formula & space group & case & method & remark & highest optical phonon frequency at Γ [cm-1] & observed \\
\hline
TaIrNi & P63/mmc & - & GGA-PBEsol & without LO-TO splitting & 247 & - \\
orthorhombic LuAuOS & Cmme & - & GGA-PBEsol & without LO-TO splitting & 520 & - \\
orthorhombic Nb$_4$Mo$_3$Pt & Pmmm & +1.5% equibiaxial strain in (001) & r²SCAN & without LO-TO splitting & 247 & - \\
trigonal In$_5$GaP$_5$As & P3m1 & (11$\bar{2}$0)-plane biaxial strain: +2%, cell clamped out of plane & PET-OMat-S (machine-learned potential) & without LO-TO splitting & 321 & - \\
rhombohedral CaInSeS & R3m & - & HSE12s & without LO-TO splitting & 224 & - \\
orthorhombic Ni$_4$SiGe & Imma & - & GGA-PBEsol & without LO-TO splitting & 438 & - \\
tetragonal Ti$_2$Co & I4/mcm & in the Zr$_2$Co lattice & HSE & without LO-TO splitting & 229 & - \\
MgIrSb & F-43m & - & LDA & without LO-TO splitting & 264 & - \\
orthorhombic Al$_3$Ni$_2$ & Immm & -2% equibiaxial strain in (100) & PET-MAD-S 1.6 (machine-learned potential) & without LO-TO splitting & 396 & - \\
magnesite (MgCO$_3$) & R$\bar{3}$c & pressure: 5 GPa & PET-OMAD-S (machine-learned potential) & without LO-TO splitting & 1458 & MgCO3 (R-3c) at ambient pressure: highest zone-centre phonon 1446 cm⁻¹ (single crystal, Raman) \\
tetragonal CuCd$_2$GaTe$_4$ & I$\bar{4}$2m & - & GGA-PBEsol & without LO-TO splitting & 191 & - \\
SrV2O6 & C2/m & - & GGA-PBEsol & without LO-TO splitting & 905 & - \\